{"compound": "Pb1 S2 Sr1", "space_group": "P4/mmm, #123", "method": "HSE06", "calculated lowest direct bandgap [eV]": 1.34, "calculated band gap with SOC [eV]": 0.61, "calculated smallest direct gap including spin–orbit coupling (SOC) [eV]": 0.61}
{"compound": "O8 Sn3 Zn2", "space_group": "C2/m, #12", "method": "HSE06", "calculated lowest direct bandgap [eV]": 3.28, "calculated band gap with SOC [eV]": 3.28, "calculated smallest direct gap including spin–orbit coupling (SOC) [eV]": 3.28}
{"compound": "Br6 Cs1 Mg1 Sc1", "space_group": "P312, #149", "method": "r2SCAN+rVV10", "calculated lowest direct bandgap [eV]": 3.75}
{"compound": "Cr1 O6 P2", "space_group": "C2/c, #15", "method": "HSE06", "calculated lowest direct bandgap [eV]": 3.65}
{"compound": "Cl6 Ni1 Tc1", "space_group": "P-31m, #162", "method": "r2SCAN+U+rVV10", "calculated lowest direct bandgap [eV]": 1.96}
{"compound": "Cs2 O13 U2 W2", "space_group": "P-1, #2", "method": "HSE06", "calculated lowest direct bandgap [eV]": 3.94, "calculated band gap with SOC [eV]": 3.70, "calculated smallest direct gap including spin–orbit coupling (SOC) [eV]": 3.74}
{"compound": "Ag1 Bi1 Na2", "space_group": "Cmcm, #63", "method": "r2SCAN+rVV10", "calculated lowest direct bandgap [eV]": 0.89, "calculated band gap with SOC [eV]": 0.51}
{"compound": "Al3 La1 O7 Sr1", "space_group": "Cmm2, #35", "method": "GW (G0W0@r2SCAN)", "calculated lowest direct bandgap [eV]": 7.37, "quasiparticle weight at the valence band maximum": 0.79, "spectral weight of the quasiparticle peak at the CBM": 0.85, "calculated band gap with SOC [eV]": 7.18, "calculated smallest direct gap including spin–orbit coupling (SOC) [eV]": 7.37}
{"compound": "Ga1 O7 Rb1 Se2", "space_group": "R-3m, #166", "method": "HSE06", "calculated lowest direct bandgap [eV]": 4.50, "calculated band gap with SOC [eV]": 4.46}
{"compound": "antiperovskite Li3HTe", "method": "HSE06", "calculated lowest direct bandgap [eV]": 4.54, "calculated band gap with SOC [eV]": 3.62, "calculated smallest direct gap including spin–orbit coupling (SOC) [eV]": 4.54}
{"compound": "NaLiGe2F6", "space_group": "C2/c", "method": "HSE06", "calculated lowest direct bandgap [eV]": 5.11, "calculated band gap with SOC [eV]": 5.06}
{"compound": "Ce1 Cs2 Sc1 Se4", "space_group": "P-3m1, #164", "method": "HSE06", "calculated lowest direct bandgap [eV]": 2.66}
{"compound": "B3 Cu1 Li3 O7", "space_group": "P-1, #2", "method": "HSE06", "calculated lowest direct bandgap [eV]": 4.54}
{"compound": "ordered Ba0.75Ca0.25S", "space_group": "P4/mmm, #123", "method": "HSE06", "calculated lowest direct bandgap [eV]": 3.02, "calculated band gap with SOC [eV]": 2.98}
{"compound": "Cr2SiO4", "space_group": "Fddd", "method": "HSE06", "calculated lowest direct bandgap [eV]": 4.01}
{"compound": "CuIn2S3Cl", "space_group": "R-3m", "method": "HSE06", "calculated lowest direct bandgap [eV]": 1.46, "calculated band gap with SOC [eV]": 1.42}
{"compound": "C4H6O6", "space_group": "P-1, #2", "method": "HSE06", "calculated lowest direct bandgap [eV]": 5.84, "calculated band gap with SOC [eV]": 5.79}
{"compound": "O8 Pu1 Rb1 S2", "space_group": "P2/c, #13", "method": "HSE06", "calculated lowest direct bandgap [eV]": 3.68}
{"compound": "BaMnCm2S5", "space_group": "I4/mcm", "method": "r²SCAN", "calculated lowest direct bandgap [eV]": 1.75}
{"compound": "Mg5 O6 V1", "space_group": "C2/m, #12", "method": "GW (G0W0@r2SCAN)", "calculated lowest direct bandgap [eV]": 3.93, "calculated band gap with SOC [eV]": 3.86, "quasiparticle weight at the valence band maximum": 0.77, "spectral weight of the quasiparticle peak at the CBM": 0.85}
{"compound": "Cl3 La3 O6 W1", "space_group": "P63/m, #176", "experimental value": "optical gap = 3.84 eV (powder, diffuse reflectance)", "method": "HSE06", "calculated lowest direct bandgap [eV]": 4.56, "calculated band gap with SOC [eV]": 4.54, "calculated smallest direct gap including spin–orbit coupling (SOC) [eV]": 4.54}
{"compound": "TeF4", "space_group": "C2/c", "method": "r2SCAN+rVV10", "calculated lowest direct bandgap [eV]": 4.53, "calculated band gap with SOC [eV]": 4.49}
{"compound": "Ca1 Ga1 Sb1", "space_group": "Pnma, #62", "method": "HSE06", "calculated lowest direct bandgap [eV]": 0.80, "calculated band gap with SOC [eV]": 0.40, "calculated smallest direct gap including spin–orbit coupling (SOC) [eV]": 0.78}
{"compound": "Ca1 Cr1 O7 P2", "space_group": "P21/c, #14", "method": "HSE06", "calculated lowest direct bandgap [eV]": 3.94}